First-principles data

Formula  Space group  Method  Mean atomic volume [A^3/atom]  expt.
AuCu3-type YSn3  Pm-3m  PBEsol  25  -
TiNbO4  I-4m2  PBEsol  12  -
IrPd  P4/mmm  r2SCAN  15  -
SnGe2Si9  Cm  PBEsol  21  -
In3GaP4  Amm2  r2SCAN+D3(BJ)  24  -
EuAg5  P6/mmm  PBEsol  20  volume 21.17 Å³/atom (diffraction)
H-LaBO3  P21/m  MACE-MPA-0 (machine-learned potential)  13  volume 12.86 Å³/atom (diffraction)
Zr3CN2  Immm  PBE  12  -